Computed values

Formula  Symmetry  System  measured  Functional  Remark  Result
rhombohedral Sn3Si7  R3m  -1.6% biaxial strain in the (0001) plane  -  PET-OMat-S (machine-learned potential)  -  frequency of the lowest Γ-point optical mode (negative values denote imaginary frequencies) 44.89 1/cm
HfTiO4  Pnc2  +2.4% biaxial strain in the (001) plane, other dimensions held  -  GGA-PBEsol  -  calculated Eg^dir 2.904 eV
orthorhombic In2SeS  Pmn21  -  -  RPBE+D3  -  atomic volume 26 Å³ per atom
NiWO4  P2/c  spins ferromagnetic  NiWO4 (P2/c): volume = 10.65 Å³/atom (diffraction)  GGA-PBEsol  -  atomic volume 10 Å³ per atom
tetragonal BaCaTi2O6  P4/mmm  -  -  GGA-PBE  -  calculated density 4.974 g/cm3; average nearest-neighbor distance 2.117 Å; cell length a 3.952 Å; length of lattice vector c 7.889 Å; average Ti-site bond length (6 nearest neighbors) 1.975 Å
tetragonal Sr3Zr2PbO9  P4/mmm  -  -  SevenNet-l3i5 (machine-learned potential)  -  frequency of the lowest Γ-point optical mode (negative values denote imaginary frequencies) -87.31 1/cm
3C-SiC  F-43m  +1% biaxial strain in the (111) plane, other dimensions held  unstrained SiC (3C (zinc blende), F-43m): highest zone-centre phonon = 797.5 cm⁻¹ (292 K, FTIR reflectance)  GFN1-xTB (tight binding)  without LO-TO splitting  highest Γ-point phonon frequency 674 1/cm
monoclinic Sn3GeS4  Cm  -  Ge0.25Sn0.75S (Pnma): band gap = 1.27 eV (nanostructure, diffuse reflectance)  PBE0  -  calculated band gap 1.5 eV